Computed values

compound  symmetry  system  lab value  theory  remark  result
NaSbAsF7  P1  -  -  DFT (r2SCAN)  -  V/N 16.0 A^3/atom
Cu: the Cu(111) surface with 1 Cl, 2 O and 1 H added, structure a87f84  -  -  -  DFT (r2SCAN)  -  E − E_start -0.89 eV
Hg1 S6 Ti1 Zr2  P-3m1, No. 164  (0001) face  -  DFT (r2SCAN)  -  surface energy γ 0.04 J/m^2
YAg3Cl6  R-3  -  -  r2SCAN+rVV10  -  V/N 24.1 A^3/atom
B2 Ba1 C1 Ni2  I4/mmm, No. 139  -  -  DFT (r2SCAN)  -  magnetic moment per atom 0.02 μ_B/atom
Ni1 S2  Pnnm, No. 58  -  Ni1 S2 (Pa-3): volume = 15.24 Å³/atom (135 K, diffraction)  DFT (r2SCAN)  -  V/N 15.6 A^3/atom
Al1 La2 Ru2  Immm, No. 71  (100) face  -  DFT (r2SCAN)  -  work function Φ 2.28 eV
Au1 Ba1 Ge1  P63/mmc, No. 194  -  -  DFT (r2SCAN)  the magnetic order is undecided  maximum on-site magnetic moment 0.04 μB; magnetisation μ0M 0.02 T; Fermi-level spin polarization magnitude 18 %
Si, doped with 10^17.25 cm⁻³ In, grown at 1200 °C  -  -  -  Ours   (r2SCAN)  an upper limit  log10 of the compensating charge density in cm⁻³ 12
BiICl2  C2/m  (001) surface, against: InP  -  band alignment (HSE06, as a correction to r2SCAN+rVV10)  -  HSE06 CBO vs. InP 0.07 eV; Ev(InP) − Ev at the HSE06 level 1.78 eV; minimum band offset relative to InP (HSE06) 0.07 eV
Al3 Co1 Ni2  P-3m1, No. 164  -  -  DFT (r2SCAN)  -  V/N 11.7 A^3/atom
Bi2 Np1  P21/m, No. 11  -  -  DFT (r2SCAN)  -  V/N 30.6 A^3/atom
strained AlIn3As4 with ε = +1.35%  -  -  -  HSE with spin-orbit coupling, exact exchange interpolated by composition  -  energy offset of the lowest satellite valley (X or L) 0.827 eV
Ga1 La1 Si1  I41md, No. 109  (110) face  -  DFT (r2SCAN)  -  surface energy γ 1.02 J/m^2
Ca3 F2 O12 Sb4  R-3m, No. 166  -  -  DFT (r2SCAN)  -  calculated energy band gap 2.28 eV
β-AgVO3  Cm, No. 8  -  -  r2SCAN+rVV10  -  formation energy -1.88 eV atom⁻¹
Cs1 Pb2 Pd2  I4/mmm, No. 139  -  -  DFT (r2SCAN)  -  V/N 31.3 A^3/atom
Al2 Mg1 Te4  R-3m, No. 166  -  -  rev-vdW-DF2  -  formation energy -0.54 eV atom⁻¹
Au5 K1  P6/mmm, No. 191  -  -  DFT-PBE  -  calculated density 12.82 g/cm³; energy above the convex hull of competing phases -66 meV/atom; cohesive energy per atom 2.91 eV atom⁻¹; DOS at EF 0.24 per eV per atom
Ca2 S8 Zr3  R-3m, No. 166  -  -  DFT (r2SCAN)  -  V/N 24.4 A^3/atom
CdTe–ZnTe alloy (50% ZnTe) doped with P to 10^20 cm⁻³, grown at 650 °C, anion share 0 and a hydrogen partial pressure of 10^−1 bar, with a post-growth anneal at 400 °C  -  -  -  VASP (PBEsol)  -  common logarithm of the number of holes per cubic centimeter 20.00; acceptor ionisation energy 0.0472 eV; log10 of the compensating charge density in cm⁻³ 16.62; chemical-potential supersaturation 0.158 eV
K2 Nb1 Te8 Zr11  Cmmm, No. 65  -  -  DFT (r2SCAN)  -  V/N 28.7 A^3/atom
Au1 Ba1 Bi1  F-43m, No. 216  -  Au1 Ba1 Bi1 (P63/mmc): volume = 31.84 Å³/atom (diffraction)  DFT-PBE  -  V/N 34.3 A^3/atom
Ir1 Pa1 Si3  I4mm, No. 107  -  -  DFT (r2SCAN)  -  calculated density 9.99 g/cm³; energy above the convex hull of competing phases 12 meV/atom; cohesive energy per atom 6.18 eV atom⁻¹; DOS at EF 0.58 per eV per atom
Sr2Pt  Pnma  -  -  DFT (r2SCAN)  -  calculated density 6.57 g/cm³; energy above the convex hull of competing phases 40 meV/atom; cohesive energy per atom 3.76 eV atom⁻¹; DOS at EF 0.26 per eV per atom
cubic (3C) SiC with boron doping of 10^16.5 cm⁻³, grown at 2200 °C and anion share 1  -  -  -  Ours   (r2SCAN)  -  common logarithm of the number of holes per cubic centimeter 16.44; acceptor ionisation energy 0.112 eV; chemical-potential supersaturation -1.70 eV
Ca1 Cl6 Mg1 Rb2  I4/m, No. 87  gap: HSE06, wavelength: 589, thickness: 500  -  an independent-particle absorption spectrum (r2SCAN, shifted to HSE06's gap)  -  calculated blueshift of the optical absorption onset from the electronic band gap 0.29 eV; index of refraction n for 589 nm light 1.68; birefringence at 589 nm 0.003
ZnW2S7  C2  -  -  r2SCAN+D4  -  calculated density 4.35 g/cm³; energy above the convex hull of competing phases 287 meV/atom
C2 N1 Th3  P-3m1, No. 164  -  -  DFT (r2SCAN)  -  magnetic moment per atom 0.00 μ_B/atom
Br6 Na3 Sc1  C2, No. 5  -  -  hybrid DFT (HSE06)  -  calculated minimum direct band gap 4.72 eV
rhombohedral LaOF  -  -  -  DFT (r2SCAN)  -  magnetic moment per atom 0.00 μ_B/atom
Ag1 Cd1 In1 S3  Cc, No. 9  -  -  DFT (r2SCAN)  -  lowest energy change on exchanging the positions of two dissimilar atoms 0.18 eV